1. Zn3Cd3S2Se2Te2 in Pm, no. 6, 1/1 superlattice: PBE hole effective mass (harmonic mean over directions) 0.264 m0
2. CoPd in P-6m2, no. 187: EAM (force field) volume 13.2 Å3/atom
3. YScIn2N4 in Cm, no. 8: MACE-MPA-0 (machine-learned potential) volume 13.1 Å3/atom
4. ZnCdTi2C2Se2 in Pmm2, 2 + 2 superlattice: PBE near-Fermi-level density of states (DOS, window half-width ≈ 0.4 eV) 0.160 states/eV per atom
5. LiScSeS in P-6m2, no. 187, 3/3 superlattice: PBEsol volume 21.9 Å3/atom
6. SnZnTe2, sheet, two layers, parallel, Te over a hollow: HSEsol calculated bandgap energy 0.77 eV
7. ZrS2 (zirconium disulphide), two-dimensional crystal, bilayer, 180° twist, S on top of S: PBE+D3(BJ) a-axis lattice constant 3.638 Å, mean nearest-neighbour distance 2.557 Å, thickness d from the bottommost to the topmost atom 9.188 Å, centre-to-centre interlayer spacing 6.269 Å
8. Si (elemental silicon): LAK volume 20.4 Å3/atom [measured: volume = 20.02 Å³/atom (300 K, diffraction)]